chalcopyrite CuInS2 (I-42d) (at 4.5 GPa) was studied in DFT (r2SCAN), where its volume equals 20.1 Å3/atom. In the lab, CuInS2 (I-42d) at ambient pressure shows a volume of 21.04 Å³/atom (diffraction).
Within DFT-PBEsol, BaAuSn3 (I4mm) (-3% biaxial strain in the (001) plane) is found to have a volume of 26.9 Å3/atom. Experiment gives unstrained BaAuSn3 (I4mm) a volume of 27.75 Å³/atom (293 K, diffraction).